[DFT-PBEsol] VP2 (C2/m): mass density = 4.679 g/cm^3, average nearest-neighbor distance = 2.361 Å, a-axis length = 8.401 Å, unit-cell edge length b = 3.072 Å, c-axis lattice parameter = 7.113 Å, conventional unit-cell parameter β = 119.2 deg [lab value: density 4.557 g/cm³ (X-ray), a = 8.463, b = 3.105, c = 7.169 Å (Rietveld refinement of powder XRD, on the paper's own axes)]
[DFT (r2SCAN)] VHf2CN2 (P-3m1) (remark: doubtful): mass density = 11.39 g/cm^3, average nearest-neighbor distance = 2.199 Å, a-axis length = 3.163 Å, c-axis lattice parameter = 7.542 Å, average nearest-neighbor distance at the 6-coordinate V site = 2.158 Å
[DFT-PBEsol] Nb3TaC2N2 (Pmm2), (100)-plane biaxial strain: -0.75% (remark: doubtful: the k-mesh, or the interpolation on it, may be too coarse): DOS near E_F (about ±0.2 eV) = 0.451 states/eV per atom
[PET-MAD-S 1.6 (machine-learned potential)] Al2Ga3N5 (I-4m2), +1% uniaxial strain parallel to [100]: strain energy per atom = 0.964 meV/atom, stress along the uniaxial loading direction (positive for tension) = 2.901 GPa
[DFT-PBEsol] ZrHfO4 (R-3m), on the lattice of ZrTiO4: second-order elastic constant C44 = 194.7 GPa, isotropic Poisson ratio (VRH) = 0.335, isotropic aggregate V_P = 7.595 km/s, transverse elastic wave velocity in the polycrystal = 3.788 km/s, Debye temperature Θ_D from the average sound velocity = 588.3 K
[r²SCAN+D4] HAlO2, two-dimensional (2D) nanosheet, ΔL/L_0 = +2.4% along the in-plane direction orthogonal to a shortest lattice vector, other dimensions clamped: E_vac − E_VBM = 6.15 eV
[DFT-PBEsol] SnGeN2 (Ima2), +3% biaxial strain in the (010) plane, other dimensions held: hole eff. mass (directional harmonic avg.) = 0.713 mₑ
[PBE+D3(BJ)] ScSbSe2Te (P2/m): formation enthalpy = -0.84 eV per atom